Computed values

Crystal, Symmetry, System, Functional, Average volume per atom [Å3/atom], expt.
rhombohedral Zn2ScO2N, No. 160, -, HSE06+D3, 11.4, -
PdP2Br2, P21/c, -, r2SCAN, 26.4, -
Ti2Ir, I4/mmm, -, PBE, 15.4, -
orthorhombic barium palladium hydride (Ba2Pd2H), No. 38, -, r2SCAN, 24.4, -
orthorhombic thallium lead lanthanum fluoride (TlPbLaF6), No. 44, -, r2SCAN, 18.0, -
monoclinic bismuth mercury zinc oxide (BiHgZnO3), No. 10, -, r²SCAN+rVV10, 16.3, -
tetragonal Li4O(OH)2, No. 139, -, r2SCAN, 8.3, -
LiScF4, I41/a, -, r2SCAN, 10.3, -
rhombohedral titanium dichloride, No. 166, no spin, HSE06+D3, 18.0, -
ScPo, P63/mmc, -, r²SCAN+rVV10, 27.8, volume 26.50 Å³/atom (diffraction)
monoclinic LiCd7PdRh15O32, No. 8, -, r2SCAN, 12.1, -
witherite (barium carbonate), -, -, r²SCAN+rVV10, 14.9, volume 15.19 Å³/atom (diffraction)
monoclinic terbium tungsten carbide (Tb2W2C3), No. 12, -, r2SCAN, 14.9, -
tetragonal Y2SbTe, No. 123, -, r2SCAN, 29.5, -
trigonal thallium indium chloride (TlInCl6), No. 149, -, r²SCAN+rVV10, 27.1, -
tetragonal La-Ga compound LaGa2, No. 141, -, r2SCAN, 23.8, LaGa2 (P6/mmm): volume 23.71 Å³/atom (diffraction)